When CrPt2Ga [P4/mmm, No. 123] is calculated with hybrid DFT (HSE06), the volume per atom is 14.8 Å^3/atom.
When HfV2C2 [Immm, No. 71] is calculated with MS-B86bl, the ΔH_f is -0.69 eV atom⁻¹.
We ran DFT (PBEsol) on Fe2CoGe [P4/mmm] and found that its net magnetization is 1.27 Bohr magnetons per atom. In experiments on Fe2CoGe (F-43m), the saturation moment per atom is 1.25 μB (polycrystal, 5 K, SQUID magnetometry at 5 T).
When MnB4 [Pnnm, No. 58] (+0.75% uniaxial strain along [100]) is calculated with DFT (r2SCAN), the N(E) within ~0.2 eV of E_F is 0.115 states/eV per atom, the spin polarization P close to the Fermi level is -20.06 %, the largest atomic spin magnetic moment is 0.707 Bohr magnetons, the strain energy is 0.617 meV per atom and the uniaxial stress (+ tensile, − compressive) is 3.858 GPa.
We ran MACE-MPA-0 (machine-learned potential) on SbScO3 [R3m] and found that its compression modulus is 84 GPa.
When Ba2SrGaO [P4/mmm, No. 123] is calculated with WC, the N(E) within ~0.2 eV of E_F is 0.727 states/eV per atom.
We ran DFT (PBEsol) on zircon-type LuPO4 [I41/amd] and found that its calculated minimum direct band gap is 5.931 eV. Experiment gives it a band gap of 8.27 eV (approximate).
We ran LC-ωPBE on Al2NP [R3m, No. 160] (at 6 GPa) (remark: doubtful) and found that its calculated minimum direct band gap is 5.324 eV.
When Zr4Fe7Ge6 [Im-3m, No. 229] (+4.5% biaxial strain in the (001) plane, other dimensions held) is calculated with DFT (PBEsol) (remark: doubtful), the N(E) within ~0.4 eV of E_F is 0.854 states/eV per atom, the spin polarization P close to the Fermi level is -28.16 %, the largest atomic spin magnetic moment is 1.619 Bohr magnetons, the strain energy is 62.72 meV per atom and the mean in-plane normal stress in the tension-positive convention is 14.25 GPa.
When Pd6HfGe4 [P-6m2] is calculated with DFT (r2SCAN), the N(E) within ~0.4 eV of E_F is 0.333 states/eV per atom.
We ran DFT (PBEsol) on Y2MnIr4As3 [P-4m2, No. 115] (remark: not the ground state) and found that its volume per atom is 17.0 Å^3/atom.
When Lu5N3O3 [Pmm2, No. 25] is calculated with SevenNet-l3i5 (machine-learned potential), the ΔH_f is -2.36 eV atom⁻¹.
We ran r²SCAN+rVV10 on Y2ScInN4 [Pmmm, No. 47] and found that its effective mass of electrons is 0.26 m0.
When MnCr2Co5 [Cmmm] is calculated with DFT (PBEsol), the ΔH_f is -0.01 eV atom⁻¹.
We ran DFT (PBEsol) on Sc5Al3C [P6_3/mcm, No. 193] and found that its calculated E_gap is 0.00 eV.
We ran PET-OMat-S (machine-learned potential) on ZnPtBi2O8 [P2/m, No. 10] (remark: without LO-TO splitting) and found that its highest Γ-point phonon frequency is 628 cm-1.
When U2NiZnSn2 [P-6m2] is calculated with SOGGA11, the N(E) within ~0.2 eV of E_F is 1.731 states/eV per atom and the largest atomic spin magnetic moment is 0.000 Bohr magnetons.
When CoPd [R-3m, No. 166] (at 10 GPa) is calculated with r²SCAN+SOC, the net magnetization is 1.12 Bohr magnetons per atom. Experiment gives CoPd (phase not stated) at ambient pressure a saturation moment per atom of 1.16 μB.
We ran hybrid DFT (HSE06) on GaSiO3 [P-31m, No. 162] (+1.5% shear strain between [1-100] and [0001]) and found that its calculated E_gap is 5.40 eV.
When CaPb2Te3 [P-3m1] is calculated with SCAN+rVV10, the direction-averaged hole mass m_h (harmonic mean) is 0.182 m0.
We ran DFT (PBEsol) on MgSiSe3 [C2/c, No. 15] and found that its effective mass of electrons is 0.21 m0.
When TiMnO3-II (-2.4% biaxial strain in the (0001) plane) is calculated with DFT (r2SCAN), the net magnetization is 0.00 Bohr magnetons per atom.
When GaAlNBi [P3m1, No. 156] is calculated with DFT (PBEsol), the volume per atom is 19.0 Å^3/atom.
We ran hybrid DFT (HSE06) on ZnP2 [R3m, No. 160] (+0.5% biaxial strain in the (11-20) plane) and found that its N(E) within ~0.2 eV of E_F is 0.270 states/eV per atom and its mean Fermi velocity ⟨v_F⟩ is 11.13 10⁵ m/s.